DFT results

Compound & Symmetry & System & Method & Remark & Result & experiment \\
\hline
ZnTa$_{2}$N$_{4}$ & Fd$\bar{3}$m & V$_\text{N}^{0}$, 28-atom simulation cell & mBEEF & - & calculated maximum bandgap in the neighbourhood of the Fermi energy 0.435 eV; calculated occupied-unoccupied gap 0.000 eV & - \\
InGa$_{3}$Te$_{3}$Se & P3m1 & Hg$_\text{Ga}$ (site 1 of 3), 1/12 substitution & HSE06+D3(BJ) & - & calculated maximum bandgap in the neighbourhood of the Fermi energy 0.675 eV; calculated occupied-unoccupied gap 0.000 eV & - \\
ScIn$_{2}$Ga$_{2}$N$_{5}$ & R3m & Si$_\text{Ga}$ (site 1 of 2), 1/6 substitution & HSE06 & - & calculated maximum bandgap in the neighbourhood of the Fermi energy 0.911 eV; calculated occupied-unoccupied gap 0.000 eV & - \\
Ba2TaN3 & C2/c & As substituting for N (site 1 of 4), 1 in 12 & DD-r2SCANH & - & calculated maximum bandgap in the neighbourhood of the Fermi energy 2.870 eV; calculated occupied-unoccupied gap 2.870 eV & - \\
chalcopyrite copper gallium telluride & - & Se$_\text{Cu}$, 1/16 substitution & DSH & doubtful & calculated maximum bandgap in the neighbourhood of the Fermi energy 0.822 eV & undoped CuGaTe2 (chalcopyrite, I-42d): band gap 1.18 eV \\
SrCaGe & P31m & Ba$_\text{Sr}$, 1/9 substitution & HISS & - & calculated maximum bandgap in the neighbourhood of the Fermi energy 0.348 eV; calculated occupied-unoccupied gap 0.348 eV & - \\
Y$_{3}$ScO$_{6}$ & R$\bar{3}$ & In$_\text{Y}$, 1/12 substitution & HSE06 & - & calculated maximum bandgap in the neighbourhood of the Fermi energy 5.555 eV; calculated occupied-unoccupied gap 5.555 eV & - \\
CaMnCl4 & - & ultrathin sheet & r²SCAN & - & calculated maximum bandgap in the neighbourhood of the Fermi energy 3.401 eV; calculated occupied-unoccupied gap 3.401 eV & - \\
elpasolite K$_{2}$LiAlH$_{6}$ & - & - & DD-RSH-CAM & - & calculated maximum bandgap in the neighbourhood of the Fermi energy 4.551 eV; calculated occupied-unoccupied gap 4.551 eV & - \\
cadmium stannate & Pbam & Pt$_\text{Sn}$, 1/4 substitution & r2SCAN+D3(BJ)-ATM & - & calculated maximum bandgap in the neighbourhood of the Fermi energy 0.711 eV; calculated occupied-unoccupied gap 0.711 eV & - \\
rhombohedral perovskite lanthanum aluminate & - & Ti$_\text{La}$, 1/8 substitution & WC & - & calculated maximum bandgap in the neighbourhood of the Fermi energy 2.528 eV; calculated occupied-unoccupied gap 0.000 eV & undoped LaAlO3 (R-3c): band gap 5.6 eV (single crystal, optical measurement) \\
copper zinc silicon sulfide & Pmn2$_{1}$ & Zr$_\text{Zn}$, 1/4 substitution & CAM-B3LYP & doubtful & calculated maximum bandgap in the neighbourhood of the Fermi energy 3.206 eV & undoped Cu2ZnSiS4 (wurtz-stannite, Pmn21): band gap 2.99 eV (indirect, E perpendicular to c, extrapolated to 0 K) \\
In$_{2}$Ga$_{3}$Al$_{2}$N$_{7}$ & Cm & C$_\text{N}$ (next to 3 Al and 1 Ga), 1/21 substitution & LC-ωPBE & doubtful & calculated maximum bandgap in the neighbourhood of the Fermi energy 6.264 eV & - \\
orthorhombic barium titanate & - & - & GW (G₀W₀@r2SCAN) & - & calculated maximum bandgap in the neighbourhood of the Fermi energy 3.803 eV; calculated occupied-unoccupied gap 3.803 eV & BaTiO3 (P4mm): band gap 3.2 eV \\
MgCd$_{2}$HgTe$_{4}$ & Pm & Mg$_\text{i}^{0}$, 32-atom simulation cell & r²SCAN & - & calculated maximum bandgap in the neighbourhood of the Fermi energy 0.876 eV; calculated occupied-unoccupied gap 0.876 eV & - \\
magnesium orthotitanate & Pbam & V$_\text{Ti}^{0}$, 28-atom simulation cell & HSE12s & - & calculated maximum bandgap in the neighbourhood of the Fermi energy 1.279 eV; calculated occupied-unoccupied gap 0.782 eV; net spin magnetization integrated over the cell 4 Bohr magnetons; max. atomic spin moment m$_{s}$ 0.734 Bohr magnetons & - \\
tetradymite-type Sb2SeTe2 & R-3m & - & HSE06+D3(BJ) & - & calculated maximum bandgap in the neighbourhood of the Fermi energy 0.269 eV; calculated occupied-unoccupied gap 0.269 eV & band gap 0.34 eV (296 K, optical transmission) \\
CsNaHgTe$_{2}$ & C2/m & V$_\text{Cs}^{0}$, 30-atom simulation cell & HSE06 & - & calculated maximum bandgap in the neighbourhood of the Fermi energy 2.253 eV; calculated occupied-unoccupied gap 0.000 eV; net spin magnetization integrated over the cell 1 Bohr magnetons; max. atomic spin moment m$_{s}$ 0.102 Bohr magnetons & - \\
In$_{2}$Al$_{4}$As$_{3}$Sb$_{3}$ & P1 & P$_\text{As}$ (next to 3 Al and 1 In), 1/6 substitution & mBEEF & - & calculated maximum bandgap in the neighbourhood of the Fermi energy 0.732 eV; calculated occupied-unoccupied gap 0.732 eV & - \\
Cd$_{6}$Se$_{5}$Te & Pmm2 & - & r2SCAN+SOC & - & calculated maximum bandgap in the neighbourhood of the Fermi energy 0.692 eV; calculated occupied-unoccupied gap 0.692 eV & - \\
GeSi$_{3}$ & P$\bar{4}$m2 & - & GGA-PBEsol & - & calculated maximum bandgap in the neighbourhood of the Fermi energy 0.320 eV; calculated occupied-unoccupied gap 0.320 eV & - \\
TiSnS4 & P-3m1 & - & rVV10 & - & calculated maximum bandgap in the neighbourhood of the Fermi energy 0.290 eV; calculated occupied-unoccupied gap 0.290 eV & - \\
SnSi$_{2}$Ge$_{3}$ & Pmm2 & Ga$_\text{Sn}$ (site 2 of 2), 1/8 substitution & HSE06 & - & calculated maximum bandgap in the neighbourhood of the Fermi energy 0.329 eV; calculated occupied-unoccupied gap 0.000 eV & - \\
zirconium tungstate & Pmn2$_{1}$ & La$_\text{Zr}$, 1/4 substitution & r2SCANh & - & calculated maximum bandgap in the neighbourhood of the Fermi energy 4.041 eV; calculated occupied-unoccupied gap 0.343 eV; net spin magnetization integrated over the cell 1 Bohr magnetons; max. atomic spin moment m$_{s}$ 0.271 Bohr magnetons & undoped ZrW2O8 (P213): band gap 4.0 eV (powder) \\
Ag2PbSnCl6 & R3 & neutral Cl vacancy (site 1 of 2), 30-atom cell & PBE0 & doubtful & calculated maximum bandgap in the neighbourhood of the Fermi energy 1.636 eV & - \\
GeS2 & I-42d & Ir substituting for Ge, 10% Ir & DD-RSH-CAM & doubtful: the run may have ended in a false, metastable or unconverged electronic or spin state & calculated maximum bandgap in the neighbourhood of the Fermi energy 0.843 eV; calculated occupied-unoccupied gap 0.000 eV & undoped GeS2 (amorphous): optical gap 3.2 eV (298 K, approximate) \\
NaLi$_{2}$MoF$_{6}$ & R$\bar{3}$ & Br$_\text{F}$, 1/24 substitution & HSE06 & - & calculated maximum bandgap in the neighbourhood of the Fermi energy 4.233 eV; calculated occupied-unoccupied gap 4.233 eV; net spin magnetization integrated over the cell 12 Bohr magnetons; max. atomic spin moment m$_{s}$ 1.992 Bohr magnetons & - \\
rutile germanium dioxide & - & - & optB86b-vdW & - & calculated maximum bandgap in the neighbourhood of the Fermi energy 1.819 eV; calculated occupied-unoccupied gap 1.819 eV & band gap 4.68 eV (rutile, 10 K, optical absorption) \\
Hf$_{3}$GeO$_{8}$ & I$\bar{4}$2m & - & GW (G₀W₀@r2SCAN) & - & calculated maximum bandgap in the neighbourhood of the Fermi energy 6.486 eV; calculated occupied-unoccupied gap 6.486 eV & - \\
scheelite-type zirconium germanate & - & Co$_\text{Zr}$, doped with 10% cobalt & HSE06 & - & calculated maximum bandgap in the neighbourhood of the Fermi energy 3.122 eV; calculated occupied-unoccupied gap 1.825 eV; net spin magnetization integrated over the cell 5 Bohr magnetons; max. atomic spin moment m$_{s}$ 3.365 Bohr magnetons & - \\
ramsdellite titanium dioxide & Pnma & Lu$_\text{Ti}$, 1/8 substitution & GAM & doubtful & calculated maximum bandgap in the neighbourhood of the Fermi energy 1.894 eV & TiO2 (TiO2(B)): band gap 3.0 eV (n-type) \\
barium zinc pyrophosphate & P$\bar{1}$ & - & HISS & - & calculated maximum bandgap in the neighbourhood of the Fermi energy 7.623 eV; calculated occupied-unoccupied gap 7.623 eV & - \\